Simulation summary

GGA-PBE predicts that Pb4SnS5 (space group I4/mmm) (at 2 GPa) has a ΔV/V of -3.476 %. GLLB-SC gives ordered Sn1.5Ge1.5N4 (space group R3) (remark: doubtful) a hole conductivity effective mass (directional harmonic mean) of 1.882 m0. MACE-MPA-0 (machine-learned potential) predicts that TaV3O8 (space group Amm2) (-0.5% uniaxial strain along [010]) has an average volume per atom of 13.1 A^3/atom. Experimentally, unstrained ScAl3C3 (P63/mmc) has a = 3.355, c = 16.776 Å. GGA-PBEsol predicts that ScAl3C3 (space group P63/mmc) (+1% uniaxial strain along [0001]) has an a-axis length of 3.340 Å, a cell parameter along the c axis of 16.81 Å, a crystal density of 3.312 g/cm^3, an average nearest-neighbor distance of 2.065 Å, a shortest C–neighbor distance in the first coordination shell of 1.928 Å and a largest C–ligand distance in the first coordination shell of 2.059 Å. GGA-PBEsol predicts that AlBAs2 (space group R3m) has an average volume per atom of 18.2 A^3/atom. LDA predicts that HfPd3 (space group R-3m) (on the lattice of HfNi3) has a DOS within ~0.4 eV of EF of 0.182 states/eV per atom. PET-OMat-S (machine-learned potential) predicts that MgZn4S5 (space group R3m) (-1.5% biaxial strain in the (0001) plane) has a strain energy Es of 4.075 meV atom⁻¹ and a half-trace of the in-plane stress tensor (compression negative) of -2.138 GPa. As measured, HfGeO4 (I41/a) has a bulk modulus of 242 GPa. GGA-PBEsol predicts that HfGeO4 (space group Cmmm) has a compression modulus of 228 GPa. GGA-PBE gives a 2D sheet of VSe2 (+1.5% uniaxial strain along a shortest lattice vector) an average nearest-neighbor distance of 2.494 Å, a thickness excluding van der Waals radii of 3.141 Å, a shortest V–neighbor distance in the first coordination shell of 2.494 Å, a largest V–ligand distance in the first coordination shell of 2.506 Å and an in-plane strain perpendicular to the loading direction of -0.205 %. HSE06@PBE gives CsInZr2O6 (space group P4/mmm) a calculated Eg of 1.22 eV. LDA (VWN) predicts that pre-perovskite PbTiO3 (space group I4/m) has a calculated Eg of 2.16 eV. HSE06@PBE gives a 2D sheet of ordered PbS0.5Se0.5 (+2% uniaxial strain in its plane, at right angles to a shortest lattice vector, other dimensions held) (remark: doubtful) an electron affinity of 2.92 eV. PBE+D3(BJ) predicts that ordered InSe0.5S0.5 (space group P-6m2) has an elastic tensor component C13 of 13.81 GPa, an elastic tensor component C33 of 35.96 GPa, an elastic tensor component C44 of 10.35 GPa and a VRH Poisson's ratio of 0.271. GGA-PBEsol predicts that ordered In0.5Al0.5Sb (space group P-4m2) has a shear modulus (VRH average) of 24.55 GPa, a VRH Young's modulus of 62.98 GPa, an elastic tensor component C11 of 86.38 GPa, an elastic tensor component C12 of 22.41 GPa and an elastic tensor component C13 of 37.08 GPa. PET-OMat-S (machine-learned potential) predicts that ordered Mg0.25Cd0.75Te (space group Cc) has an average volume per atom of 35.9 A^3/atom. As measured, GdCl3 (P63/m) has a saturation moment per atom of 1.75 μB. revPBE gives GdCl3 (space group P63/m) a net magnetization of 1.75 μB/atom. HSE gives ordered Ge0.625Si0.375 (space group P3m1) (+1% uniaxial strain along [11-20]) a calculated Eg of 0.77 eV. MACE-MPA-0 (machine-learned potential) predicts that Hf2ZrNbSe8 (space group P-4m2) (remark: without LO-TO splitting) has an ω_max(Γ) of 204 cm⁻¹. GGA-PBE gives GaAlSbBi (space group P3m1) (+0.75% biaxial strain in the (0001) plane) a strain energy Es of 0.991 meV atom⁻¹ and a half-trace of the in-plane stress tensor (compression negative) of 0.706 GPa. r²SCAN predicts that YScAlN3 (space group P3m1) has a CBM effective mass of 0.31 m0. PET-OMAD-S (machine-learned potential) gives GaAl2P3 (space group P3m1) (-1.5% biaxial strain in the (11-20) plane, other dimensions held) a strain energy Es of 5.735 meV atom⁻¹ and a half-trace of the in-plane stress tensor (compression negative) of -3.109 GPa. In experiments on CrN (Fm-3m), the volume is 8.92 Å³/atom (diffraction). GGA-PBE predicts that rock-salt CrN (space group Fm-3m) (remark: not the ground state) has an average volume per atom of 8.9 A^3/atom. LDA gives MoCrGe2S2 (space group P2/m) (remark: not the ground state; doubtful: it includes the strain energy of another functional's geometry) a formation energy of -0.22 eV atom⁻¹. bond-order (force field) predicts that Cd6Se5Te (space group R3) has a lowest ω_opt(Γ) (< 0 if imaginary) of 39.52 cm⁻¹.